RhPd (P4/mmm), -1.2% uniaxial strain along [110] by PBE -> volume 14.7 Å³ per atom
ZrS2, two-dimensional structure, uniaxially strained in-plane by +4.8%, normal to a shortest lattice vector by PBEsol -> ⟨dNN⟩ 2.552 Å, thickness between the outermost atoms 2.827 Å, min. S–1NN distance 2.552 Å, largest S–ligand distance in the first coordination shell 2.594 Å, lateral strain ε_lat (in-plane) -0.738 %
Al4GeO8 (C2/m, No. 12) by r2SCAN -> volume 9.9 Å³ per atom
SnGe3Si2N8 (Pm), +1.6% biaxial strain in the (001) plane, other dimensions held by HSE06@PBE -> calculated E_gap 3.36 eV
InSc2YN4 (I4/mmm, No. 139), +4.5% [110]/[001] shear strain by PBEsol (remark: without LO-TO splitting) -> ω_max(Γ) 537 cm⁻¹
Zn7S2Se5 (R3m, No. 160) by Stillinger-Weber (force field) -> volume 21.9 Å³ per atom
W3MoO12 (Pmm2), +3% uniaxial strain along [010] by PBEsol -> volume 14.0 Å³ per atom
Zn6S2Se3Te (P3m1, No. 156), +3% [0001]/[1-100] shear strain by r2SCAN -> calculated E_gap 0.85 eV
Al3As2Sb (P3m1, No. 156) by LDA -> calculated E_gap 0.55 eV
pyrite-type SnO2 (Pa-3) by PBEsol -> bulk elastic modulus 212 GPa [expt.: bulk modulus = 246 GPa (powder, multi-anvil X-ray diffraction)]
ZnO (P42/mnm) by PBEsol -> volume 12.4 Å³ per atom [expt.: ZnO (P63mc): volume = 11.80 Å³/atom (diffraction)]
SnPbSSe (Pmm2, No. 25), -1.5% equibiaxial strain in (001) by optB86b-vdW -> volume 26.9 Å³ per atom
ordered Bi2S1.5Te1.5, two-dimensional structure by HSE06 -> ionization potential (IP) 5.79 eV
WSeTe (P-6m2) by LDA -> lowest zone-center optical phonon frequency (negative if imaginary) 25.54 cm⁻¹
InGaTe2 (I222), -1% biaxial strain in the (100) plane by PBE -> volume 30.4 Å³ per atom
RbCuH2O2 (C2) by PBEsol -> ΔHf -0.97 eV per atom
ZnP2O6 (C2/c, No. 15), +6.75% [001]/[010] shear strain by HSE06@PBE -> calculated E_gap 6.64 eV
Fe2P-type BaI2 by PBEsol+D3(BJ) -> energy difference ΔE with respect to the Pnma phase -1.35 meV atom⁻¹
Bi2La (Cmce, No. 64) by PBEsol -> lattice parameter a 6.552 Å, lattice constant b 6.451 Å, lattice constant c 18.05 Å, crystallographic density Dx 9.694 g/cm³, ⟨dNN⟩ 3.193 Å, min. La–1NN distance 3.268 Å
NiCoGe2 (Pmc2_1, No. 26) by PBEsol -> volume 13.0 Å³ per atom
2H-SnS2 (P-3m1, No. 164), +1% equibiaxial strain in (0001) by PBEsol+D3 -> volume 21.9 Å³ per atom
La2FeAlO6 (P4/mmm) by LDA -> magnetic moment 0.23 μB per atom
SnGeS2 (Pmn21) by rev-vdW-DF2 -> calculated E_gap 0.77 eV
AlIn2As3 (I-4m2, No. 119), -1% axial strain in the [110] direction by MACE-MPA-0 (machine-learned potential) (remark: without LO-TO splitting) -> ω_max(Γ) 321 cm⁻¹
2H-Si0.5Ge0.5 by GFN1-xTB (tight binding) -> volume 23.2 Å³ per atom
Pb3C2Ge (P63mc) by r²SCAN+D3(BJ) (remark: doubtful: it includes the strain energy of another functional's geometry) -> ΔHf 1.17 eV per atom
Rb3Cs3O2Br2 (Fmmm, No. 69) by PBE -> volume 37.8 Å³ per atom
MgLiH2 (P4/mmm, No. 123), at 10 GPa by LDA -> DOS within ~0.2 eV of EF 0.203 states/eV per atom, mean carrier speed at the Fermi energy 6.661 10⁵ m/s
Sn2Ti2Ca (P4/nmm, No. 129) by LDA -> highest spin magnetic moment among all atomic sites 0.420 Bohr magnetons
NbTaAs2P2 (Cm, No. 8) by B3LYP (remark: doubtful: the step to a band edge, which was taken from another method's bands, may not hold here) -> calculated Eg (direct) 0.783 eV
SnHfCs4Cl12 (R-3m, No. 166), +3% equibiaxial strain in (10-10) by PBEsol -> calculated E_gap 2.94 eV
Ag2HgO2 (I4/mmm) by r2SCAN -> DOS within ~0.2 eV of EF 0.239 states/eV per atom